Calculated properties

monoclinic Cu2GeS3; BLYP; elastic constant C33 109 GPa; elastic constant C44 25.7 GPa; elastic constant C66 36.1 GPa
orthorhombic BaAg2SnS4 (I222, No. 23); HSEsol; theoretical least direct gap 1.84 eV
orthorhombic EuMnO3 (Pnma, No. 62); DFT (r2SCAN); lattice constant a 5.420 Å; lattice constant b 7.679 Å; lattice constant c 5.402 Å [measured: a = 5.866, b = 7.448, c = 5.34 Å (diffraction, on the paper's own axes)]
skutterudite IrAs3; r²SCAN+rVV10; isotropic shear modulus 98.3 GPa; isotropic Young's modulus 241 GPa; isotropic Poisson's ratio 0.228; elastic constant C11 291 GPa; elastic constant C12 76.1 GPa; elastic constant C13 76.1 GPa
CsCl-type TlI (Pm-3m); r²SCAN-L; theoretical least direct gap 2.43 eV [measured: TlI (Cmcm): band gap = 2.8 eV]
α-MnAs; AM05 (remark: in its own antiferromagnetic order); net magnetic moment 0.00 μB per atom [measured: saturation moment per atom = 1.725 μB (hexagonal NiAs-type, 4.2 K)]
smithsonite (ZnCO3) (R-3c, No. 167); r²SCAN0; isotropic shear modulus 62.6 GPa; isotropic Young's modulus 164 GPa; isotropic Poisson's ratio 0.308; elastic constant C11 284 GPa; elastic constant C12 123 GPa; elastic constant C13 86.9 GPa
Cs2ZnGe3Te8 (P212121); optB88-vdW; formation energy -0.42 eV per atom
alamosite (PbSiO3); HSE06+D3; theoretical least direct gap 4.23 eV
rock salt BaSe (Fm-3m, No. 225), geometry from r2SCAN plus rVV10 nonlocal correlation; evGW0; theoretical band gap 3.79 eV [measured: band gap = 3.6 eV]
β-NbPt3; DFT (r2SCAN); cohesive energy 6.57 eV per atom
monoclinic NaNiO2; rVV10; formation energy -1.32 eV per atom
cubic BaIrO3 (Pm-3m, No. 221); LAK (remark: in its own antiferromagnetic order); net magnetic moment 0.00 μB per atom [measured: BaIrO3 (9-layer polytype, C2/m): saturation moment per atom = 0.006 μB (5 K, magnetisation)]
rutile FeF2 (P42/mnm, No. 136); B3LYP; isotropic shear modulus 35.0 GPa; isotropic Young's modulus 94.1 GPa; isotropic Poisson's ratio 0.344; elastic constant C11 121 GPa; elastic constant C12 89.8 GPa; elastic constant C13 81.2 GPa [measured: C11 = 126.5 GPa (1.5 K), C12 = 98.7 GPa (at 1.5 K), C13 = 88.81 GPa (298 K)]
orthorhombic NaOsO3 (Pnma, No. 62); DFT (r2SCAN); bulk modulus 167 GPa [measured: bulk modulus = 152 GPa (orthorhombic perovskite, synchrotron XRD compression to 41 GPa)]
stannite-type Cu2CoSnS4; DFT-PBEsol; lattice constant a 5.325 Å; lattice constant c 10.482 Å [measured: a = 5.399 Å (tetragonal)]
Y2C electride (R-3m); PBE0; net magnetic moment 0.00 μB per atom
TlSe-type TlInSe2; optB86b-vdW; elastic constant C33 76.5 GPa; elastic constant C44 13.3 GPa; elastic constant C66 12.3 GPa [measured: C33 = 83.54 GPa (single crystal, ultrasonic pulse-echo overlap), C44 = 11.88 GPa (single crystal, ultrasonic pulse-echo overlap), C66 = 11.24 GPa (single crystal, ultrasonic pulse-echo overlap)]
braunite Mn7SiO12; optB88-vdW; spin moment of Mn 3.88 μB
orthorhombic YFeO3 (Pnma, No. 62); rVV10; spin moment of Fe 3.49 μB
cubic NaBrO3 (P213, No. 198); revPBE+D3; electronic permittivity 2.74
wakefieldite-(Nd) (NdVO4), r2SCAN-optimized structure; B3LYP (remark: 4f levels left out); theoretical band gap 4.81 eV [measured: optical gap = 3.72 eV (zircon, single crystal, 298 K, direct, from Urbach-edge fit, optical absorption)]
A15 Nb3Au; hybrid DFT (HSE06); formation energy -0.11 eV per atom
rhombohedral K2Mg(CO3)2 (R-3m, No. 166); PBEsol, Reuss's bound at 300 K, on the crystal relaxed again in that; bulk modulus 40 GPa [measured: bulk modulus = 57 GPa (single crystal, synchrotron single-crystal XRD in a diamond-anvil cell)]
trigonal Sr3Ga3TaSi2O14 (P321, No. 150); DFT-PBE; lattice constant a 8.407 Å; lattice constant c 5.125 Å [measured: a = 8.293, c = 5.077 Å (single crystal, single-crystal X-ray diffraction)]
monoclinic KEuPSe4 (P21/m, No. 11); RPBE; formation energy -0.95 eV per atom
B2 TiRu (Pm-3m); DFT-PBE; formation energy -0.75 eV per atom [measured: formation enthalpy = -154 kJ/mol (by calorimetry)]
ScCo2 (Fd-3m); DFT-PBEsol; formation energy -0.37 eV per atom [measured: formation enthalpy = -97.5 kJ/mol, or -0.337 eV per atom (give or take 0.022, by direct synthesis calorimetry)]
cubic KZnF3; vdW-DF-cx; isotropic shear modulus 37.1 GPa; isotropic Young's modulus 95.7 GPa; isotropic Poisson's ratio 0.291; elastic constant C11 132 GPa; elastic constant C12 48.3 GPa; elastic constant C13 48.3 GPa [measured: shear modulus = 39.2 GPa (cubic perovskite, 295 K, Hill average of measured single-crystal elastic constants, ultrasonic pulse), Poisson's ratio = 0.289 (perovskite, 295 K, Hill average of measured single-crystal constants, ultrasonic pulse), C11 = 134.5 GPa, C12 = 52.7 GPa]
orthorhombic Re3B (Cmcm, No. 63); DFT (LDA); lattice constant a 2.865 Å; lattice constant b 9.284 Å; lattice constant c 7.234 Å [measured: a = 2.89, b = 9.313, c = 7.258 Å (diffraction, on the paper's own axes)]
chalcopyrite MnGeP2; DFT-PBEsol; theoretical band gap 0.18 eV
rhombohedral Na3Li(SO4)2·6H2O (R3c, No. 161); vdW-DF-cx; bulk modulus 30 GPa